Computed values

| Compound | Space group | measured | Theory | Calculated band gap [eV] |
|---|---|---|---|---|
| rhombohedral HfFe₃Co₈Ga₄ | R-3m, No. 166 | - | r²SCAN | 0.00 |
| tetragonal hafnium germanate | I4₁/a, No. 88 | - | HSE | 6.25 |
| tetragonal MgHgCd₂S₄ | I-42m, No. 121 | - | HSE | 2.21 |
| MnP-type nickel monosilicide | - | band gap = 0 eV (a metal, no gap) | r²SCAN | 0.00 |
| tetragonal Zn₂SnGeP₄ | I-4, No. 82 | - | HSE | 1.89 |
| P3N3Br3F3 | Cmc21 | - | HSE | 5.94 |
| cubic TiCo₇ | Fm-3m, No. 225 | - | r²SCAN | 0.00 |
| orthorhombic iron(II) disulfide | - | - | r²SCAN | 1.34 |